Computed values

With DFT (r2SCAN), we obtain for Au3Zn4 (space group Immm) a mean Bader charge on gold atoms of -0.69 e and a mean Bader charge on zinc atoms of 0.51 e.
With DFT (r2SCAN), we obtain for V6MnFe (space group Pm-3) a NN V–V separation of 2.33 Å, a minimum V–Fe interatomic distance of 2.62 Å and a minimum V–Mn interatomic distance of 2.62 Å.
With hybrid DFT (HSE06), we obtain for Rb3Tl2US6 (space group C2/m) a computed bandgap Eg for a single spin orientation of 1.40 eV.
With DFT (r2SCAN), we obtain for YbAs2O6 (space group P-31m) an Yb-projected spin moment magnitude from a calculation with spin-orbit coupling of 0.08 Bohr magnetons.
Calculations on CoRh2Pt6 (space group C2/m) with DFT (r2SCAN) yield a largest spin magnetic moment in an atom-centered sphere of 2.30 Bohr magnetons.
Calculations on NaYCoWO6 (space group P2_1) with r2SCAN+U yield an Y 4d PDOS per atom integrated over occupied states of 1.1, a barycentre of the filled part of the Y 4d band referenced to the valence band edge Ev of -3.47 eV, a Co 3d PDOS per atom integrated over occupied states of 7.2, a barycentre of the filled part of the Co 3d band referenced to the valence band edge Ev of -2.53 eV, a W 5d PDOS per atom integrated over occupied states of 3.0 and a barycentre of the filled part of the W 5d band referenced to the valence band edge Ev of -4.97 eV.
With r2SCAN shifted to the HSE06 gap + spin-orbit coupling, we obtain for gamma-CsPbI3 (space group Pnma) a refractive index at 589 nm for light polarized along a of 2.90, a n (E ∥ b, λ = 589 nm) of 2.99 and a refractive index for 589 nm light polarised parallel to the c-axis of 2.83. In the lab, CsPbI3 (phase not stated) shows a refractive index of 2.46 (at 435 nm).
Calculations on NbVF6 (space group P-1) with r2SCAN+U yield a mean atomic volume of 14.5 Å^3/atom.
Calculations on MgPt4CuAl2 (space group R-3m) with DFT (r2SCAN) yield an imaginary part of the interband dielectric function at 0.5 eV of 33, an imaginary part of the interband dielectric function at 0.75 eV of 13, an imaginary part of the interband dielectric function at 1 eV of 14, an imaginary part of the interband dielectric function at 1.25 eV of 11, an imaginary part of the interband dielectric function at 1.5 eV of 11 and an imaginary part of the interband dielectric function at 2 eV of 8.9.
With DFT (r2SCAN), we obtain for TaPd4Cu3 (space group I4/mmm) a density of states at the Fermi energy of 0.46 per eV per atom.
Calculations on In8SnBi6 (space group R-3) with r2SCAN+rVV10 yield a mean Bader charge on indium atoms of 0.21 e, a mean Bader charge on tin atoms of 0.16 e and a mean Bader charge on bismuth atoms of -0.31 e.
Calculations on Ca2RhZn2 (space group Immm) with DFT (r2SCAN) yield a 450 nm reflectance of 57 %, a 550 nm reflectance of 58 %, a 633 nm reflectance of 58 % and a 650 nm reflectance of 57 %.
With DFT (r2SCAN), we obtain for BaIr2Al3 (space group Cmcm) (remark: metallic, and in good metals electrons carry most of the heat) a B/G of 2.11, a longitudinal wave velocity of 4.64 km/s, a transverse wave speed cT of 2.50 km/s, an average speed of sound of 2.79 km/s, a ΘD of 308 K and a minimum phonon thermal conductivity of 0.73 W/(m·K).
With DFT (r2SCAN), we obtain for AcAu3Si (space group I4mm) a real dielectric function ε1(633 nm) of -18 and an ε″(633 nm) of 15.
Calculations on Pt2BiTe (space group P-6m2) with DFT (r2SCAN) yield a σ_abs/V for a small spherical nanoparticle in water at λ = 400–700 nm of 19 μm²/μm³ and a σ_abs/V for a small spherical nanoparticle in water at λ = 700–1350 nm of 3.3 μm²/μm³.
Calculations on NaIrIn3 (space group Cmmm) with DFT (r2SCAN) yield a ρ × λ (worst axis) of 29.2 ×10⁻¹⁶ Ω m².
With DFT (r2SCAN), we obtain for Ca3Ni2Ge4 (space group C2/m) a N_3d(EF) of Ca in states/(eV·Ca atom) of 0.33, a N_3d(EF) of Ni in states/(eV·Ni atom) of 0.62, a N_4s(EF) of Ge in states/(eV·Ge atom) of 0.042 and a N_4p(EF) of Ge in states/(eV·Ge atom) of 0.42.
With DFT (r2SCAN), we obtain for Nb3Si (space group I-4) an EFG tensor eigenvalue Vzz for Si of 2.31 ×10²¹ V/m² and a η of the EFG at Si of 0.27.
Calculations on MnSe (space group P63mc) with DFT (r2SCAN) yield a mean atomic volume of 25.0 Å^3/atom. In experiments on it, the volume is 24.70 Å³/atom (diffraction).
With r2SCAN+U, we obtain for FeTi2(PO4)3 (space group R-3c) a computed minimum direct band gap of 0.30 eV.
Calculations on Mg5ScS6 (space group C2/m) with DFT (r2SCAN) yield a mean atomic volume of 17.9 Å^3/atom.
Calculations on AgBiGeTe3 (space group Imm2) with r2SCAN+rVV10 yield a real dielectric function ε1(633 nm) of -19 and an ε″(633 nm) of 54.
Calculations on TlCePdSe3 (space group P2_1/m) with r2SCAN+rVV10 yield a Tl 6s PDOS per atom integrated over occupied states of 1.9, an occupied Tl 6s band center relative to the Fermi level of -4.66 eV, a Tl 6p PDOS per atom integrated over occupied states of 1.0, a Ce 5d PDOS per atom integrated over occupied states of 2.2, a Ce 4f PDOS per atom integrated over occupied states of 1.0 and an occupied Ce 4f band center relative to the Fermi level of -1.10 eV.
With DFT (r2SCAN), we obtain for Rb2Ni3S4 (space group Fmmm) a B/G of 2.29, a longitudinal wave velocity of 3.44 km/s, a transverse wave speed cT of 1.81 km/s, an average speed of sound of 2.02 km/s, a ΘD of 213 K and a minimum phonon thermal conductivity of 0.49 W/(m·K).
Calculations on CaYMg14 (space group P4/mmm) with DFT (r2SCAN) yield an average Bader volume of Ca of 16.6 Å^3, an average Bader volume of Y of 23.8 Å^3 and an average Bader volume of Mg of 24.7 Å^3.
Calculations on Cr2FeCo9 (space group P4/mmm) with DFT (r2SCAN) yield a real dielectric function ε1(633 nm) of -8.5 and an ε″(633 nm) of 31.
With DFT (r2SCAN), we obtain for InGa2AlS6 (space group C2/c) an effective mass of holes normal to the (100) plane of 0.56 m_e, a b-axis hole mass mh,b of 2.8 m_e and a hole effective mass along c of 4.5 m_e.
Calculations on Mn2TaAl (space group P4/mmm) with DFT (r2SCAN) yield an elastic stiffness constant C11 of 260 GPa, an elastic stiffness constant C12 of 26.8 GPa, an elastic stiffness constant C13 of 117 GPa, an elastic stiffness constant C33 of 183 GPa, an elastic stiffness constant C44 of 121 GPa and an elastic stiffness constant C66 of 57.4 GPa.
With DFT (r2SCAN), we obtain for SrCaZnIn (space group F-43m) an elastic stiffness constant C11 of 46.3 GPa, an elastic stiffness constant C12 of 27.0 GPa and an elastic stiffness constant C44 of 30.2 GPa.
Calculations on Cs3LiPu2Se6 (space group C2/m) with r2SCAN+rVV10 yield a mean atomic volume of 32.2 Å^3/atom.
With DFT (r2SCAN), we obtain for Ba2Pd5As4 (space group Fmmm) a density of states at the Fermi energy of 0.38 per eV per atom.
With DFT (r2SCAN), we obtain for CaMgPt2 (space group Pmmm) a width of the energy range where the principal components of Re ε differ in sign of 0.00 eV and a mean interband ε″ (800–2500 nm) of 30.